| Crystal | Symmetry | System | Theory | Remark | Result | measured |
|---|---|---|---|---|---|---|
| MgSc₂O₄ | Cmce, #64 | (111)-oriented surface | DFT (r2SCAN) | perhaps lowered by a distortion | surface energy 1.04 J/m2 | - |
| ZrCuSn | Pnma, #62 | - | phonons alone in r2SCAN, at 300 K | - | mean free path of electrons at 300 K in r2SCAN 7.1 nm | - |
| Hg₂Zn₂Te₃S | C2, #5 | - | strained cells' stresses (r2SCAN+rVV10) | - | longitudinal modulus, as AMSET was given it 77 GPa | - |
| cassiterite (SnO₂) | - | - | r2SCAN+rVV10, averaged at 300 K | - | mean hole mass 1.56 mₑ | - |
| Mn₂FeCr₃O₈ | R-3m, #166 | - | r2SCAN+U | without scattering by spins | lattice thermal conductivity along a at 300 K by the Boltzmann equation in r2SCAN+U 26.15 W/(m K); lattice thermal conductivity along b at 300 K by the Boltzmann equation in r2SCAN+U 26.15 W/(m K); lattice thermal conductivity along c at 300 K by the Boltzmann equation in r2SCAN+U 26.19 W/(m K); lattice thermal conductivity in its best direction at 300 K by the Boltzmann equation in r2SCAN+U 26.19 W/(m K); mean lattice thermal conductivity with one isotope of each element at 300 K by the Boltzmann equation in r2SCAN+U 26.26 W/(m K) | - |
| Mg7Pd2Ga2 | C2/m | (11-4) surface | DFT (r2SCAN) | - | surface energy 0.80 J/m2 | - |
| AgGaSnS₄ | I-4, #82 | - | r2SCAN+rVV10 | - | shear modulus 17 GPa; Young's modulus 43 GPa | - |
| CsTeF₅ | Pnma, #62 | - | r2SCAN+rVV10 | - | density 4.47 g/cm³; energy above competing phases -48 meV/atom; cohesive energy 3.73 eV/atom | density = 4.12 g/cm³ (orthorhombic, single crystal, measured density) |
| Na2FeF5 | C2/c | - | r2SCAN+U | - | formation energy -2.85 eV/atom | - |
| Ca₂Pd₆As₃ | P-62m, #189 | (11-20)-oriented surface | DFT (r2SCAN) | - | surface energy 1.07 J/m2 | - |
| Ho₃P₂S | Immm, #71 | - | DFT (r2SCAN) | - | formation energy -2.08 eV/atom | - |
| HfCo₂B₂ | I4/mmm, #139 | - | Meep, on r2SCAN | - | contrast of the mask's dense lines 98.2 %; mask's difference in best focus between two pitches 5.8 nm | - |
| SbTe₂Se₆ | C2/m, #12 | - | r2SCAN+rVV10 | - | width of the hyperbolic range of photon energy 0.00 eV; chroma C* 3; lightness L* 77; redness a* -1; yellowness b* -3; least plasma energy over polarisations 1.57 eV | - |
| Ba2ThS6 | P42/nmc | - | hybrid DFT (HSE06) | - | theoretical band gap 2.28 eV | band gap = 2.46 eV (optical measurement) |
| GeO | P2₁2₁2₁, #19 | - | hybrid DFT (HSE06) | - | theoretical band gap 1.68 eV | - |
| Hg₂CdO₂(SO₄) | P-1, #2 | - | the Bethe-Salpeter equation for an X-ray absorption spectrum (on r2SCAN's bands) | at one of O's 6 sites | cross-section at the first peak of the O K edge by the Bethe-Salpeter equation 2.78 Mb | - |